| Compound | Space group | System | Theory | Volume [Å³/atom] | expt. |
|---|---|---|---|---|---|
| AlIn | R-3m | - | DFT (PBEsol) | 21.1 | - |
| SnSc2O5 | Pnma | - | SevenNet-l3i5 (machine-learned potential) | 15.5 | - |
| BiFeO3 | R3m | at 4 GPa | DFT (PBEsol) | 11.2 | BiFeO3 (R3c) at ambient pressure: volume 12.36 Å³/atom (296 K, diffraction) |
| GaAs | - | - | GFN1-xTB (tight binding) | 24.1 | volume 22.59 Å³/atom (diffraction) |
| GaP | R-3m | at 12 GPa | MACE-MPA-0 (machine-learned potential) | 18.3 | GaP (F-43m) at ambient pressure: volume 20.24 Å³/atom (diffraction) |
| ZnMgSe2 | P3m1 | +0.75% uniaxial strain along [0001] | PBEsol+D3 | 24.3 | - |
| Cd6S3Se2Te | P3m1 | - | DFT (PBE) | 28.9 | - |
| InGaAl2O6 | Cm | - | MACE-MPA-0 (machine-learned potential) | 11.2 | - |